DFT (PBEsol) gives Ti5Mo5Ge3Si3 (Cm) a density of states within about 0.4 eV of the Fermi level of 0.575 states/eV per atom. DFT-LDA gives substitutional Ni on the Pd site in BaPd2Al9 (No. 191) (1 out of 4) a density of states within about 0.4 eV of the Fermi level of 0.346 states/eV per atom. HISS predicts that substitutional Cl on the F site (site 1 of 2) in WHg2TlF6 (No. 71) (1 out of 18) has a density of states within about 0.4 eV of the Fermi level of 0.281 states/eV per atom. DFT (r2SCAN) predicts that substitutional Zn on the Sn site in TiRuIrSn (No. 119) (1 out of 8) has a density of states within about 0.4 eV of the Fermi level of 0.356 states/eV per atom. DFT (PBEsol) predicts that substitutional Ir on the Co site in Sc4RhCo2Zn (No. 166) (25% Ir doping) has a density of states within about 0.4 eV of the Fermi level of 0.555 states/eV per atom, a net spin moment of the cell of 0.000 μB and a largest spin moment on one atom of 0.000 μB. rev-vdW-DF2 predicts that substitutional Pb on the Pt site in 1T-platinum diselenide (1 out of 9) (remark: doubtful: it relaxed to a cell whose proportions differ from the given one's by over 8%) has a density of states within about 0.4 eV of the Fermi level of 0.332 states/eV per atom. OFR2 predicts that Sb substituting for Se (site 2 of 3) in TiMo3S5Se3 (Cm) (1 in 6) has a density of states within about 0.4 eV of the Fermi level of 0.517 states/eV per atom. r2SCAN+rVV10 gives CrAu2 (No. 139) a density of states within about 0.4 eV of the Fermi level of 0.495 states/eV per atom and a largest spin moment on one atom of 3.784 μB. r2SCAN+SOC gives substitutional Be on the Sn site in Ti2Sn (No. 194) (1 out of 12) (remark: doubtful: the average over energy may be far from the value at the Fermi level itself, and can even change the other way) a density of states within about 0.4 eV of the Fermi level of 0.843 states/eV per atom. DFT (PBEsol) gives the neutral Ta vacancy (site 1 of 3) in Ta6Nb2CN3 (No. 10) (simulation box of 24 atoms) a density of states within about 0.4 eV of the Fermi level of 0.409 states/eV per atom. r2SCAN+rVV10 predicts that substitutional Pt on the Ni site in Pd3Ni3In14 (No. 160) (1 out of 6) has a density of states within about 0.4 eV of the Fermi level of 0.244 states/eV per atom. DFT (PBEsol) gives a neutral Ru-on-Ge antisite in LaNiRuGe2 (I-4m2) (25-atom cell) a density of states within about 0.4 eV of the Fermi level of 0.679 states/eV per atom. r2SCAN+SOC gives Lu substituting for In in rock-salt InSe (Fm-3m) (1 in 16) a density of states within about 0.4 eV of the Fermi level of 0.401 states/eV per atom. hybrid DFT (HSE06) predicts that Au4InSi (No. 2) has a density of states within about 0.4 eV of the Fermi level of 0.257 states/eV per atom. hybrid DFT (HSE06) gives the neutral Ir vacancy (site 1 of 3) in FeIr7 (No. 225) (simulation box of 32 atoms) a density of states within about 0.4 eV of the Fermi level of 0.599 states/eV per atom, a spin polarisation near the Fermi level of 1.53 % and a largest spin moment on one atom of 3.720 μB. DFT (r2SCAN) predicts that a neutral Ag vacancy (site 3 of 3) in Ba2Ag4SbAs3 (P-4m2) (30-atom cell) has a density of states within about 0.4 eV of the Fermi level of 0.376 states/eV per atom. MS-B86bl predicts that Sc5InAl2 (I4/mcm) has a density of states within about 0.4 eV of the Fermi level of 0.954 states/eV per atom. r2SCAN+SOC gives substitutional Ge on the Sc site (8-fold site) in Sc5Si3 (No. 193) (1 out of 20) a density of states within about 0.4 eV of the Fermi level of 0.601 states/eV per atom. DFT (PBEsol) predicts that a neutral Ge vacancy in Rh3Ge2 (P-3m1) (30-atom cell) (remark: doubtful) has a density of states within about 0.4 eV of the Fermi level of 0.460 states/eV per atom. DFT (r2SCAN) predicts that Ni2AuCu (No. 99) has a density of states within about 0.4 eV of the Fermi level of 0.783 states/eV per atom, a spin polarisation near the Fermi level of -60.03 % and a largest spin moment on one atom of 0.732 μB. DFT (PBEsol) predicts that substitutional Al on the Si site (site 1 of 2) in Ge3Si2C (No. 156) (1 out of 18) has a density of states within about 0.4 eV of the Fermi level of 0.113 states/eV per atom. MS1 gives copper aluminate (CuAl2O4) (No. 227) a density of states within about 0.4 eV of the Fermi level of 0.423 states/eV per atom, a spin polarisation near the Fermi level of -97.82 % and a largest spin moment on one atom of 0.683 μB. WC predicts that V5Rh4Pd (No. 123) has a density of states within about 0.4 eV of the Fermi level of 1.076 states/eV per atom. r2SCAN+SOC predicts that substitutional Ag on the Mo site in Ta3W2Mo (No. 65) (16.7% Ag doping) has a density of states within about 0.4 eV of the Fermi level of 0.668 states/eV per atom. DFT (PBEsol) gives substitutional Au on the Ni site (next to 4 Co, 4 Fe and 4 Ni) in MnFeCo2Ni4 (No. 99) (1 out of 16) a density of states within about 0.4 eV of the Fermi level of 1.106 states/eV per atom, a spin polarisation near the Fermi level of -5.15 %, a net spin moment of the cell of 42.36 μB and a largest spin moment on one atom of 2.892 μB. HLE17 predicts that a neutral Ru vacancy (13-fold site) in NbRu3Ge2 (P4/mmm) (24-atom cell) has a density of states within about 0.4 eV of the Fermi level of 0.687 states/eV per atom. DFT (r2SCAN) gives SrNiSi (No. 129) a density of states within about 0.4 eV of the Fermi level of 0.626 states/eV per atom. DFT (r2SCAN) predicts that UFe4Al8 (No. 12) has a density of states within about 0.4 eV of the Fermi level of 0.608 states/eV per atom, a spin polarisation near the Fermi level of -12.30 % and a largest spin moment on one atom of 1.939 μB. Experiment gives UFe4Al8 (I4/mmm) an ordered moment of 1.08 μB (for Fe, the antiferromagnetic component of a canted Fe moment, at 4.2 K, by neutron diffraction, on a single crystal). TM gives a neutral Ca-on-Ba antisite defect in BaCaCuAl (No. 160) (simulation box of 28 atoms) a density of states within about 0.4 eV of the Fermi level of 0.907 states/eV per atom. HSEsol gives neutral interstitial C in SrZnSi (No. 194) (simulation box of 24 atoms) (remark: doubtful: the average over energy may be far from the value at the Fermi level itself, and can even change the other way) a density of states within about 0.4 eV of the Fermi level of 0.212 states/eV per atom. r2SCAN+SOC gives a neutral Ta vacancy (next to 12 Ta and 2 W) in Ta5W (Cmmm) (24-atom cell) a density of states within about 0.4 eV of the Fermi level of 1.058 states/eV per atom. r2SCAN+SOC gives substitutional Se on the P site in Ti4P3 (No. 220) (1 out of 12) a density of states within about 0.4 eV of the Fermi level of 0.691 states/eV per atom.